First-principles data

Co3IrNi2Ru2 [Pmmm]; DFT (PBEsol); unit-cell parameter a: 3.575 Å; b: 3.604 Å; cell length c: 7.214 Å; ρ: 12.30 g/cm^3; average nearest-neighbor distance: 2.512 Å; shortest Ni nearest-neighbour distance: 2.496 Å
Fe2Ru9Au [P4/mmm]; SCAN (remark: doubtful); mean density of states in a window of roughly ±0.4 eV centred on EF: 1.002 states/eV per atom; spin polarization around the Fermi energy: 3.00 %; maximum site-projected spin moment: 2.716 Bohr magnetons
LiAlSe2 (lithium aluminum selenide) [I-42d], ε_[100] = -2.4%, uniaxial; DFT (LDA); directional harmonic mean hole mass ⟨1/mh*⟩⁻¹: 0.547 m₀; strain energy: 1.321 meV/atom; uniaxial stress σ (positive in tension): -0.756 GPa
Co4CuTi5 [P4/mmm]; SevenNet-0 (machine-learned potential); B0: 143 GPa
zinc-blende CdSe [F-43m]; DFT (PBEsol); directional harmonic mean hole mass ⟨1/mh*⟩⁻¹: 0.133 m₀ [experiment: CdSe (P63mc): hole mass = 0.6 m_e (density-of-states)]
NbW3S4Se4 [Imm2], +1% uniaxial strain along [001]; rVV10; mean density of states in a window of roughly ±0.4 eV centred on EF: 0.337 states/eV per atom; strain energy: 1.142 meV/atom; uniaxial stress σ (positive in tension): 1.668 GPa
ZrTl2Ga [I4/mmm]; HISS+SOC; mean density of states in a window of roughly ±0.2 eV centred on EF: 0.265 states/eV per atom; average Fermi velocity: 8.357 10⁵ m/s
UPTe [I4/mmm]; PBEsol+SOC (remark: doubtful); magnetization M: 0.34 μB/atom [experiment: saturation moment per atom = 0.4567 μB (5 K, spontaneous moment from easy-axis magnetisation)]
Ag2Ni5Sb [I4/mmm]; DFT (r2SCAN); elastic tensor component C33: 193.7 GPa; elastic tensor component C44: 87.82 GPa; Poisson's ratio from the Hill-averaged bulk and shear moduli: 0.348; longitudinal acoustic velocity (polycrystalline average): 4.888 km s⁻¹; polycrystalline transverse sound velocity: 2.358 km s⁻¹; Debye temperature derived from elastic moduli: 334.3 K
As3Fe10Mg2P [C2]; HSEsol; theoretical E_gap: 0.00 eV
Cd3S2Se [R3m]; hybrid DFT (HSE06); theoretical E_gap: 1.73 eV
MoPdVW [P4/nmm]; DFT (r2SCAN); theoretical E_gap: 0.00 eV
Pt3Pu [Pm-3m]; AM05; theoretical E_gap: 0.00 eV [experiment: band gap = 0 eV (AuCu3 type, metallic, no gap)]
Br6KMo [R-3m]; DFT (PBEsol); ΔHf: -0.93 eV per atom
As5Bi3Te6 [Pm], biaxially strained by +1% in the (001) plane; MACE-MPA-0+D3(BJ) (machine-learned potential); strain energy: 0.924 meV/atom; mean in-plane stress (negative in compression): 0.527 GPa
AlIn3N5Sc [Imm2]; DFT (LDA); directional harmonic mean hole mass ⟨1/mh*⟩⁻¹: 0.699 m₀